Computed values

Formula  Symmetry  System  Functional  Remark  Result  expt.
LaNiSi  I41md, tetragonal  -  DFT (PBEsol)  -  V/N 20 Å³/atom  -
SrCuSb  P-6m2, hexagonal  -  SCAN  -  average DOS within approximately ±0.2 eV of the Fermi level 0.254 states/eV per atom; mean Fermi velocity ⟨v_F⟩ 3.837 10⁵ m/s  -
MoSi2  P4/mmm  -  HSE06 hybrid DFT  -  average DOS within approximately ±0.2 eV of the Fermi level 0.517 states/eV per atom  -
GaSb2O4Br  P4/mmm, tetragonal  at the lattice parameters of InSb2O4Br  M11  -  absorption edge at α = 10 μm⁻¹ 7.567 eV; R at 589 nm 10.70 %; n at 589 nm 1.972; k (589 nm) 0.000; n at 193 nm 2.297; k (193 nm) 0.000  -
moncheite (PtTe2)  -  +1% strain along [11-20], no Poisson relaxation  r²SCAN+SOC  -  average DOS within approximately ±0.2 eV of the Fermi level 0.389 states/eV per atom; mean Fermi velocity ⟨v_F⟩ 4.780 10⁵ m/s; E(ε) − E(0) 1.236 meV atom⁻¹; uniaxial stress (+ tensile, − compressive) 1.441 GPa  -
1T-PtS2  P-3m1  +1.5% biaxial strain in the (10-10) plane  HSE06+D3  -  V/N 19 Å³/atom  unstrained PtS2 (P-3m1): volume = 18.26 Å³/atom (diffraction)
Y3ScPt4  P4/mmm, tetragonal  -  vdW-DF-cx  -  V/N 20 Å³/atom  -
AgInGeSe4  I-4, tetragonal  -  PET-OMat-S (machine-learned potential)  -  average lattice thermal conductivity at 300 K 1.905 W/(m K); κ_L perpendicular to c at 300 K 1.872 W/(m K); phonon thermal conductivity along the c-axis at 300 K 1.970 W/(m K); mean phonon thermal conductivity κ_ph at 300 K, excluding phonon-isotope scattering 1.916 W/(m K)  -
Y2BiO2  I4/mmm, tetragonal  -  PBEsol+SOC  -  average DOS within approximately ±0.2 eV of the Fermi level 0.129 states/eV per atom  -
FeIrCu2  P4mm, tetragonal  -  PET-OMat-S (machine-learned potential)  not the ground state  G_Hill 92.28 GPa; Hill-averaged Young's modulus 216.9 GPa; elastic modulus C11 254.8 GPa; elastic modulus C12 11.61 GPa; elastic modulus C13 81.56 GPa; elastic modulus C33 148.6 GPa  -
Hf2CSe  R3m, rhombohedral  -  r2SCAN meta-GGA  -  heat of formation -1.3 eV atom⁻¹  -
wurtzite CdSe  P63mc, hexagonal  -  BEEF-vdW  -  V/N 31 Å³/atom  volume = 28.05 Å³/atom (diffraction)